First-principles data

1. MgSr in Pm-3m: DFT (LDA) mean atomic volume 33.5 Å³/atom
2. CoVSi in F-43m: DFT (PBEsol) mean atomic volume 12.8 Å³/atom; vs experimental value: CoVSi (Pnma): volume = 12.23 Å³/atom (293 K, diffraction)